Calculated properties

formula & space group & system & functional & result & experiment \\
\hline
MoSTe & P63mc & nitrogen atom occupying a sulfur lattice site (N_S), doped with 12.5% nitrogen & PBE+D3(BJ) & lattice constant a 3.305 Å; lattice constant c 12.66 Å; mean distance from the doped site to its 3 nearest neighbours 2.001 Å; change in volume per atom -1.247 % & - \\
W3MoSi8 & P2/m & - & DFT (PBEsol) & lattice constant a 4.519 Å; lattice constant b 4.527 Å; lattice constant c 7.836 Å & - \\
WVS3Se & P3m1 & chlorine atom occupying a selenium lattice site (Cl_Se), doped with 11.1% chlorine & PBE+D3(BJ) & lattice constant a 3.173 Å; lattice constant c 12.10 Å; mean distance from the doped site to its 3 nearest neighbours 2.403 Å; change in volume per atom -0.287 % & - \\
Ni3PdSi4 & Pm & In substituting for Si (site 4 of 4), 25% In & DFT (PBEsol) & lattice constant a 5.565 Å; lattice constant b 3.296 Å; lattice constant c 5.932 Å; mean distance from the doped site to its 8 nearest neighbours 2.647 Å; change in volume per atom 8.574 % & - \\
Hf2ZrTiO8 & Pm & - & DFT (PBEsol) & lattice constant a 5.703 Å; lattice constant b 3.395 Å; lattice constant c 7.301 Å & - \\
MoRu2Co & P4/mmm & - & DFT (PBE) & lattice constant a 3.783 Å; lattice constant c 3.739 Å & - \\
In2AsSb & P3m1 & - & DFT (r2SCAN) & lattice constant a 4.470 Å; lattice constant c 7.363 Å & - \\
K2NaAlF6 & Fm-3m & Mg substituting for Na, 1 in 4 & DFT (r2SCAN) & lattice constant a 8.084 Å; mean distance from the doped site to its 6 nearest neighbours 2.131 Å; change in volume per atom 0.513 % & - \\
Nb4AsP3 & Cc & selenium atom occupying a phosphorus lattice site (Se_P) (site 2 of 3), substituted fraction x = 1/12 & DFT (PBE) & lattice constant a 9.580 Å; lattice constant b 9.580 Å; lattice constant c 6.242 Å; mean distance from the doped site to its 6 nearest neighbours 2.620 Å; change in volume per atom 0.636 % & - \\
W3Mo & Immm & - & DFT (PBE) & lattice constant a 3.179 Å; lattice constant b 4.501 Å; lattice constant c 8.988 Å; density 16.72 g/cm³; mean distance to the nearest neighbour 2.752 Å; shortest distance between two atoms 2.752 Å & - \\
cubic BaSnO3 & Pm-3m & V substituting for Sn, 14.3% V & DFT (PBEsol) & lattice constant a 4.099 Å; mean distance from the doped site to its 6 nearest neighbours 1.961 Å; change in volume per atom -1.899 % & - \\
α-sodium azide & - & - & DFT (PBEsol) & lattice constant a 6.245 Å; lattice constant b 3.666 Å; lattice constant c 5.353 Å; density 1.860 g/cm³; mean distance to the nearest neighbour 1.507 Å; β of the conventional cell 108.7 ° & a = 6.211, b = 3.658, c = 5.323 Å (on the paper's own axes); NaN3 (F5_1, trigonal, R-3m): density = 1.846 g/cm³ \\
Hf3TiS8 & P2/m & - & r²SCAN+D3(BJ) & lattice constant a 8.478 Å; lattice constant b 3.573 Å; lattice constant c 8.505 Å; density 5.423 g/cm³; mean distance to the nearest neighbour 2.488 Å; β of the conventional cell 93.39 ° & - \\
monoclinic GaAlO3 & - & titanium atom occupying a gallium lattice site (Ti_Ga), doped with 25% titanium & DFT (PBEsol) & lattice constant a 12.13 Å; lattice constant b 3.031 Å; lattice constant c 5.738 Å; mean distance from the doped site to its 6 nearest neighbours 2.043 Å; change in volume per atom 1.523 % & - \\
K4IrO4 & I4/m & - & DFT (PBEsol) & lattice constant a 7.808 Å; lattice constant c 5.333 Å & - \\
Li2InAlSe4 & I-4 & silicon atom occupying an aluminum lattice site (Si_Al), substituted fraction x = 1/4 & DFT (PBEsol) & lattice constant a 5.912 Å; lattice constant c 11.27 Å; mean distance from the doped site to its 4 nearest neighbours 2.398 Å; change in volume per atom 0.582 % & - \\